Simulation summary

According to LDA, intermetallic WNi4Al3 [I4/mmm] (uniaxially strained by +2% along [001]) has a density of states within about 0.2 eV of the Fermi energy of 0.566 states/eV per atom.
According to PET-OMat-S (machine-learned potential), intermetallic Sc6Ru3Pd2 [Immm] has a mean atomic volume of 18.3 Å³ per atom.
According to PBEsol, Sc4Pd3In [R-3m] (remark: without LO-TO splitting) has a highest phonon wavenumber at q = 0 (without LO–TO splitting) of 235 cm-1.
According to HSEsol, magnesium aluminum oxide [R3m] (uniaxially strained by -3.6% along [11-20]) (remark: doubtful) has an orientationally averaged effective hole mass (harmonic average) of 1.665 m0.
At the r2SCAN level, La2Hf2SiO9 [C2/m] shows a mean atomic volume of 13.6 Å³ per atom.
At the HSE06 level, barium orthovanadate [C2/m] shows a mean atomic volume of 15.9 Å³ per atom. Experimentally, Ba3V2O8 (R-3m) has a volume of 15.79 Å³/atom (diffraction).
At the SevenNet-0+D3(BJ) (machine-learned potential) level, Y4HfSi3O14 [R-3m] (remark: without LO-TO splitting) shows a highest phonon wavenumber at q = 0 (without LO–TO splitting) of 793 cm-1.
At the HISS level, intermetallic Ti2Co5NiAl4 [I4/mmm] (uniaxially strained by +1% along [001]) (remark: doubtful: the cells may differ in a second way, such as a distortion that only some of them made, so their differences needn't come from the stated change) shows a density of states within about 0.4 eV of the Fermi energy of 0.347 states/eV per atom, a total energy per atom referenced to zero strain of -8.451 meV/atom and a stress along the uniaxial loading direction (positive for tension) of -5.555 GPa.
At the r2SCAN level, Ge7Si [Cm] (+2.25% uniaxial strain along [100]) shows a longest Si bond length in the first coordination shell of 2.436 Å and a mean transverse normal strain of -0.340 %.
According to r2SCAN-L, intermetallic CdCrRh2 [P4/mmm] has a density of states within about 0.2 eV of the Fermi energy of 0.928 states/eV per atom and an average Fermi velocity of 3.755 10⁵ m/s.
At the r2SCAN level, Au7Ag2In2 [C2/m] (+0.5% uniaxial strain along [001]) shows a mean atomic volume of 19.3 Å³ per atom.
At the PET-OMAD-S+D3(BJ) (machine-learned potential) level, intermetallic Rh8Al5Ga3 [R3] shows a bulk modulus of 198 GPa.
According to SevenNet-0 (machine-learned potential), Fe2Sb3 [R-3c] (remark: doubtful: it relaxed to a cell whose proportions differ from the given one's by over 8%) has a bulk modulus of 103 GPa.
At the r2SCAN level, CuAgSe3 (copper silver selenide) [C2] shows an average distance from the Se site to its first coordination shell of 2.514 Å.
At the HSE06+D3 level, In2GaSe2S [P3m1] shows a calculated min. direct gap of 1.467 eV and an orientationally averaged effective hole mass (harmonic average) of 0.373 m0.
According to rev-vdW-DF2, TiSnS2Se2 [Cm] (-1.6% uniaxial strain along [010]) has a density of states within about 0.2 eV of the Fermi energy of 0.205 states/eV per atom.
At the SevenNet-l3i5 (machine-learned potential) level, intermetallic Mg6AgGa2 [P-62m] shows a bulk modulus of 46 GPa.
At the r2SCAN+rVV10 level, C2N2Te3 [Pnma] (remark: doubtful) shows an orientationally averaged effective hole mass (harmonic average) of 0.805 m0.
According to PBEsol, ZnSbP [R3m] (in the unit cell of HgSbP) has a mean nearest-neighbour (NN) spacing of 2.725 Å and a ⟨d⟩ from the Zn site to its 13 NNs of 3.422 Å.
At the r2SCAN level, intermetallic Sr4AuIn3 [Pmm2] shows a calculated E_gap of 0.00 eV.
According to r2SCAN, Sr2SnGeO6 [C2/m] (remark: doubtful) has an orientationally averaged effective hole mass (harmonic average) of 1.147 m0.
According to HSE06, intermetallic Ta3Nb3W4Mo4 [Amm2] (Amm2 site ordering, fraction of unlike pairs = 33%) has a density of states within about 0.4 eV of the Fermi energy of 0.533 states/eV per atom.
According to r2SCAN, Nb2Mo5W5 [P2/c] (-0.5% biaxial strain in the (001) plane) has a mean atomic volume of 16.0 Å³ per atom.
According to PBEsol, 4H-germanium has a softest optical mode frequency at q = 0 (negative if unstable) of 46.82 cm-1.
At the r2SCAN level, Mg6Se5S [P-62m] shows a ρ of 3.968 g/cm^3, a mean nearest-neighbour (NN) spacing of 2.678 Å, a lattice constant a of 6.597 Å, a c of 6.359 Å and a ⟨d⟩ from the Mg site to its 6 NNs of 2.714 Å.
At the PET-MAD-S 1.6 (machine-learned potential) level, PtAgF6 [R-3] shows a mean atomic volume of 13.7 Å³ per atom.
According to r2SCAN, intermetallic ZrGa3 [I4/mmm] has a mean atomic volume of 17.2 Å³ per atom. In experiments on it, the volume is 17.21 Å³/atom (diffraction).
According to PET-MAD-S 1.6 (machine-learned potential), V2PdAuS4 (vanadium palladium gold sulfide) [P-31m] has a mean atomic volume of 16.4 Å³ per atom.
At the mBEEF level, In2Ga3As4Sb [R3m] (remark: doubtful: it includes the strain energy of another functional's geometry) shows a formation energy per atom of -0.31 eV/atom.
According to PBEsol, Ca3CdS4 (calcium cadmium sulfide) [Pmmm] has a median photon energy of the optical transitions of 5.611 eV.
At the PBEsol level, BaCuSb [P63/mmc] (+1.5% biaxial strain in the (10-10) plane, other dimensions held) shows a mean nearest-neighbour (NN) spacing of 2.933 Å, a d_min(Sb–first shell) of 2.632 Å and a longest Sb bond length in the first coordination shell of 2.650 Å.
According to r2SCAN, intermetallic Sc3Fe2Cu [P4/mmm] has a calculated E_gap of 0.00 eV.